Formula	Symmetry	Case	Functional	Result	measured
Ge	I4/mmm	started as I4/mmm	PBEsol	volume 18 Å3/atom	Ge (Fd-3m): volume 22.63 Å³/atom (298 K, diffraction)
TaW₃	Pm3̄n	-2% biaxial strain parallel to (110)	PBEsol	ρ 18.85 g cm⁻³; average nearest-neighbor distance 2.594 Å; shortest W–neighbor distance in the first coordination shell 2.492 Å; longest W bond length in the first coordination shell 3.153 Å; out-of-plane strain ε_⊥ for the (110) orientation 2.132 %	-